DFT results

1. cubic perovskite PbHfO3: RPBE calculated energy band gap 2.53 eV; vs expt.: PbHfO3 (perovskite, Pbam): band gap = 3.4 eV (optical measurement)
2. CsKV2F8 [#129]: r2SCAN meta-GGA highest spin magnetic moment among all atomic sites 1.850 μB